Calculated properties

DFT-HSE06 predicts that LuVO4 [Cmcm] has a calculated largest gap near E$_{F}$ of 4.864 eV and a calculated energy of the lowest unoccupied state relative to the highest occupied state of 4.864 eV. In experiments on LuVO4 (I41/amd), the band gap is 3.8 eV (single crystal).
DFT-HSE06 predicts that W substituting for La in rhombohedral LaAlO3 [R-3c] (1 in 8) (remark: doubtful) has a calculated largest gap near E$_{F}$ of 3.218 eV. Measurements on undoped LaAlO3 (R-3c) find a band gap of 5.6 eV (single crystal, optical measurement).
DFT-HSE06 predicts that vanadium-site tungsten ($\mathrm{W_{V}}$) in monoclinic Ag1 O7 Sc1 V2 [C2, monoclinic] (1 in 6) has a calculated largest gap near E$_{F}$ of 2.193 eV, a calculated energy of the lowest unoccupied state relative to the highest occupied state of 2.193 eV, a total magnetization of the cell of 1 μB and a highest spin moment of any atom of 0.760 μB.
HSEsol+SOC predicts that tetragonal Hg3 S7 Zn4 [I$\bar{4}$m2, tetragonal] has a calculated largest gap near E$_{F}$ of 1.580 eV and a calculated energy of the lowest unoccupied state relative to the highest occupied state of 1.580 eV.
GW (G₀W₀@r2SCAN) predicts that tetragonal ordered In$_{0.125}$Ga$_{0.875}$P [I$\bar{4}$m2, tetragonal] has a calculated largest gap near E$_{F}$ of 2.221 eV and a calculated energy of the lowest unoccupied state relative to the highest occupied state of 2.221 eV.
DFT-HSE06 gives copper-site cobalt (CoCu) in monoclinic ordered CuAlS$_{0.5}$Se$_{1.5}$ [C2, monoclinic] (12.5% Co) a calculated largest gap near E$_{F}$ of 1.740 eV, a calculated energy of the lowest unoccupied state relative to the highest occupied state of 1.740 eV, a total magnetization of the cell of 2 μB and a highest spin moment of any atom of 1.872 μB.
DFT-HSE06 gives Si substituting for B (site 2 of 2) in AlB2N3 [P-4m2] (25% Si) a calculated largest gap near E$_{F}$ of 3.277 eV and a calculated energy of the lowest unoccupied state relative to the highest occupied state of 0.000 eV.
mTASK predicts that a neutral S vacancy (next to 2 Al and 1 Ga) in a sheet of GaAlS3 (20-atom cell) has a calculated largest gap near E$_{F}$ of 3.228 eV and a calculated energy of the lowest unoccupied state relative to the highest occupied state of 3.228 eV.
DSH gives neutral antisite platinum on the tin sublattice (PtSn) (next to 4 S and 2 Se) in monoclinic Pt1 S3 Se1 Sn1 [C2/m, monoclinic] (48-atom cell) a calculated largest gap near E$_{F}$ of 1.850 eV and a calculated energy of the lowest unoccupied state relative to the highest occupied state of 1.850 eV.
GW (G₀W₀@r2SCAN) predicts that tin-site germanium (GeSn) in rhombohedral Br3 Li1 Sn1 [R3c, rhombohedral] (1 in 8) has a calculated largest gap near E$_{F}$ of 4.700 eV and a calculated energy of the lowest unoccupied state relative to the highest occupied state of 4.700 eV.
DFT-HSE06 predicts that neutral antisite sulfur on the selenium sublattice (SSe) (site 5 of 5) in monoclinic Cd1 S1 Se5 Zn5 [Cm, monoclinic] (36-atom cell) has a calculated largest gap near E$_{F}$ of 2.240 eV and a calculated energy of the lowest unoccupied state relative to the highest occupied state of 2.240 eV.
DD-r2SCANH gives antimony-site silicon (SiSb) in orthorhombic ordered Cs$_{2}$AuAs$_{0.5}$Sb$_{0.5}$ [Amm2, orthorhombic] (1 in 4) a calculated largest gap near E$_{F}$ of 1.314 eV, a calculated energy of the lowest unoccupied state relative to the highest occupied state of 1.314 eV, a total magnetization of the cell of 1 μB and a highest spin moment of any atom of 0.236 μB.
WC predicts that Cl substituting for Se in a sheet of GaSe (1 in 18) has a calculated largest gap near E$_{F}$ of 1.664 eV and a calculated energy of the lowest unoccupied state relative to the highest occupied state of 0.000 eV.
DFT-HSE06 gives a neutral S vacancy (site 1 of 4) in Cd4HgS4Se [Cm] (30-atom cell) a calculated largest gap near E$_{F}$ of 1.392 eV and a calculated energy of the lowest unoccupied state relative to the highest occupied state of 1.392 eV.
DFT-HSE06 predicts that monoclinic As2 Cs1 In1 Mg1 [C2/m, monoclinic] has a calculated largest gap near E$_{F}$ of 1.341 eV and a calculated energy of the lowest unoccupied state relative to the highest occupied state of 1.341 eV.
DFT-HSE06 predicts that Mg substituting for Ca (site 2 of 2) in two-layer pseudowollastonite (CaSiO3) [C2/c] (1 in 6) has a calculated largest gap near E$_{F}$ of 6.367 eV and a calculated energy of the lowest unoccupied state relative to the highest occupied state of 6.367 eV.
r2SCAN+rVV10 predicts that calcium-site scandium (ScCa) in monoclinic Ca1 Ge3 S4 [Pm, monoclinic] (1 in 4) has a calculated largest gap near E$_{F}$ of 0.778 eV and a calculated energy of the lowest unoccupied state relative to the highest occupied state of 0.000 eV.
B3PW91 gives oxygen-site sulfur (SO) (next to 1 Bi and 2 Ga) in orthorhombic Bi1 Ga1 O4 [Cmmm, orthorhombic] (1 in 16) a calculated largest gap near E$_{F}$ of 1.139 eV and a calculated energy of the lowest unoccupied state relative to the highest occupied state of 0.419 eV.
DD-r2SCANH predicts that a neutral oxygen vacancy (VO) (site 4 of 4) in orthorhombic Al1 Gd3 O6 [Cmc2$_{1}$, orthorhombic] (40-atom cell) has a calculated largest gap near E$_{F}$ of 3.934 eV, a calculated energy of the lowest unoccupied state relative to the highest occupied state of 2.096 eV, a total magnetization of the cell of 84 μB and a highest spin moment of any atom of 6.955 μB.
HSE06+D3 gives orthorhombic F1 Ga1 S1 [Pnnm, orthorhombic] a calculated largest gap near E$_{F}$ of 4.615 eV and a calculated energy of the lowest unoccupied state relative to the highest occupied state of 4.615 eV.
DFT-HSE06 gives monoclinic Ba1 Ca1 Ge1 S4 [P2$_{1}$/m, monoclinic] a calculated largest gap near E$_{F}$ of 3.463 eV and a calculated energy of the lowest unoccupied state relative to the highest occupied state of 3.463 eV.
DFT-HSE06 predicts that gallium-site germanium (GeGa) in tetragonal Ga2 S1 Se2 [I4$_{1}$md, tetragonal] (1 in 12) (remark: doubtful: the run may have ended in a false, metastable or unconverged electronic or spin state) has a calculated largest gap near E$_{F}$ of 1.318 eV, a calculated energy of the lowest unoccupied state relative to the highest occupied state of 0.000 eV, a total magnetization of the cell of 0.000 μB and a highest spin moment of any atom of 0.000 μB.
DFT-HSE06 predicts that AgCd2GaS4 [Pmn21] has a calculated largest gap near E$_{F}$ of 2.220 eV and a calculated energy of the lowest unoccupied state relative to the highest occupied state of 2.220 eV. In experiments on it, the optical gap is 2.15 eV (orthorhombic, 300 K).
r2SCAN0 gives lithium-site sodium (NaLi) in triclinic Cl2 Li1 [P$\bar{1}$, triclinic] (1 in 8) (remark: doubtful: it relaxed to a cell whose proportions differ from the given one's by over 8%) a calculated largest gap near E$_{F}$ of 5.303 eV and a calculated energy of the lowest unoccupied state relative to the highest occupied state of 5.303 eV.
DFT-HSE06 gives a neutral fluorine vacancy (VF) (site 2 of 3) in monoclinic F5 Li2 Mo1 O1 [Cm, monoclinic] (27-atom cell) a calculated largest gap near E$_{F}$ of 2.435 eV, a calculated energy of the lowest unoccupied state relative to the highest occupied state of 1.998 eV, a total magnetization of the cell of 4 μB and a highest spin moment of any atom of 1.681 μB.
HSE06+D3(BJ) gives Sn substituting for Cu in CuO2F2 [C2/m] (25% Sn) a calculated largest gap near E$_{F}$ of 1.367 eV, a calculated energy of the lowest unoccupied state relative to the highest occupied state of 1.367 eV, a total magnetization of the cell of 9 μB and a highest spin moment of any atom of 0.807 μB.
DFT-HSE06 gives Mg2C3 [Pnnm] a calculated largest gap near E$_{F}$ of 2.441 eV and a calculated energy of the lowest unoccupied state relative to the highest occupied state of 2.441 eV.
AM05 gives trigonal ordered Ge$_{0.3125}$Si$_{0.6875}$ [P3m1, trigonal] a calculated largest gap near E$_{F}$ of 0.242 eV and a calculated energy of the lowest unoccupied state relative to the highest occupied state of 0.242 eV.
revPBE0 gives arsenic-site bismuth (BiAs) in Al1 As1 (6.25% Bi) a calculated largest gap near E$_{F}$ of 2.485 eV and a calculated energy of the lowest unoccupied state relative to the highest occupied state of 2.485 eV. Measurements on undoped Al1 As1 (cubic, F-43m) find a band gap of 2.16 eV (indirect).
DFT-HSE06 predicts that phosphorus-site tellurium (TeP) (4-fold site) in triclinic Mg1 P4 [P$\bar{1}$, triclinic] (1 in 24) has a calculated largest gap near E$_{F}$ of 0.802 eV and a calculated energy of the lowest unoccupied state relative to the highest occupied state of 0.000 eV.
HISS predicts that iodine-site selenium (SeI) in a sheet of Ca1 I1 Te1 Tl1 (1 in 9) has a calculated largest gap near E$_{F}$ of 2.031 eV, a calculated energy of the lowest unoccupied state relative to the highest occupied state of 1.073 eV, a total magnetization of the cell of 1 μB and a highest spin moment of any atom of 0.626 μB.
DFT-HSE06 gives a neutral Al vacancy (site 1 of 4) in In3GaAl4As8 [Pm] (32-atom cell) (remark: doubtful: the moment doesn't fit the electron count, so bands are partly filled on this k-mesh) a calculated largest gap near E$_{F}$ of 0.767 eV, a calculated energy of the lowest unoccupied state relative to the highest occupied state of 0.000 eV, a total magnetization of the cell of 1.5 μB and a highest spin moment of any atom of 0.339 μB.